Q: What does HSE06 hybrid DFT give for Zn4ReN5 [Cc, no. 9]?
A: The enthalpy of formation is 0.0 eV/atom.

Q: What does r2SCAN meta-GGA give for CoTiTa3O10 [P4_2nm, no. 102]?
A: The enthalpy of formation is -2.9 eV/atom.

Task: estimate the r2SCAN meta-GGA result for Nb11WB12 [Imm2, no. 44].
Answer: enthalpy of formation -0.8 eV/atom

Task: estimate the r2SCAN+U result for AlTi15O32 [I-4m2, no. 119].
Answer: enthalpy of formation -3.2 eV/atom

Q: What does r2SCAN+rVV10 give for Cs2UO4 [I4/mmm, no. 139]?
A: The enthalpy of formation is -2.9 eV/atom.
When it is measured, the formation enthalpy is -1931 kJ/mol (298.15 K).

Task: estimate the r2SCAN+U+rVV10 result for CrCl2 [C2/m, no. 12].
Answer: enthalpy of formation -1.3 eV/atom
When CrCl2 (orthorhombic, Pnnm) is measured, the formation enthalpy is -395 kJ/mol, or -1.36 eV/atom.

Task: estimate the r2SCAN meta-GGA result for CaCu4Al [Cmmm, no. 65].
Answer: enthalpy of formation -0.2 eV/atom

Q: What does HSE06 hybrid DFT give for Mg2Al2O5 [C2/m, no. 12]?
A: The enthalpy of formation is -3.0 eV/atom.

Task: estimate the r2SCAN+D4 result for TaMoTe4 [Pmma].
Answer: enthalpy of formation -0.4 eV/atom

Q: What does r2SCAN+rVV10 give for Rh4PdCu4Zn7Ge2 [P4/mmm, no. 123]?
A: The enthalpy of formation is -0.3 eV/atom.

Task: estimate the r2SCAN+rVV10 result for VS2 [R-3m, no. 166].
Answer: enthalpy of formation -0.8 eV/atom

Q: What does r2SCAN meta-GGA give for IrSn2 [Fm-3m]?
A: The enthalpy of formation is -0.3 eV/atom.

Q: What does r2SCAN meta-GGA give for MgZnHfO4 [P4_122, no. 91]?
A: The enthalpy of formation is -2.9 eV/atom.

Task: estimate the r2SCAN+rVV10 result for HgZn3Te4 [Pm, no. 6].
Answer: enthalpy of formation -0.4 eV/atom

Q: What does r2SCAN meta-GGA give for RbY12Ge10Te2 [Cmmm, no. 65]?
A: The enthalpy of formation is -1.0 eV/atom.

Task: estimate the r2SCAN+rVV10 result for CsSc2Hf2N5 [C2/m, no. 12] (spin polarization neglected).
Answer: enthalpy of formation -1.8 eV/atom

Task: estimate the r2SCAN+rVV10 result for MnSe [P6_3mc, no. 186].
Answer: enthalpy of formation -0.9 eV/atom
When MnSe (cubic, Fm-3m) is measured, the formation enthalpy is -149 kJ/mol (298 K).

Q: What does HSE06 hybrid DFT give for ZnTeO4 [P2_1/c, no. 14]?
A: The enthalpy of formation is -1.1 eV/atom.

Task: estimate the r2SCAN meta-GGA result for Lu2AgCuO4 [P-6m2, no. 187].
Answer: enthalpy of formation -2.5 eV/atom

Task: estimate the r2SCAN meta-GGA result for Ta8Ni15Pt8 [P-4m2, no. 115] (spin polarization neglected).
Answer: enthalpy of formation -0.5 eV/atom

Q: What does HSE06 hybrid DFT give for Be2Si3CN4 [P-4m2, no. 115]?
A: The enthalpy of formation is -1.1 eV/atom.

Q: What does r2SCAN meta-GGA give for Mn3Fe2Ge2Si [Cmcm]?
A: The enthalpy of formation is -0.2 eV/atom.

Q: What does r2SCAN meta-GGA give for Y3Ni2CuSi5S [Pmmn]?
A: The enthalpy of formation is -1.0 eV/atom.

Q: What does r2SCAN+rVV10 give for ThSe [I4_1md, no. 109]?
A: The enthalpy of formation is -1.6 eV/atom.